Calculated properties

Compound & Symmetry & Case & Functional & Calculated VBM–CBM gap [eV] & expt. \\
\hline
zirconium beryllium silicide (ZrBeSi) & No. 194 & (11-20) facet, t_film = 9.3 Å & PBE & 0.00 & - \\
GeSiO4 & No. 31 & - & HSE06@PBE & 4.72 & - \\
gallium nitride (GaN) & - & - & PBE & 2.02 & band gap = 3.4 eV (wurtzite, optical) \\
gallium arsenide (GaAs) & - & (110) facet, t_film = 6.0 Å & HSE03 & 0.60 & bulk GaAs (sphalerite, F-43m): band gap = 1.42 eV (298 K) \\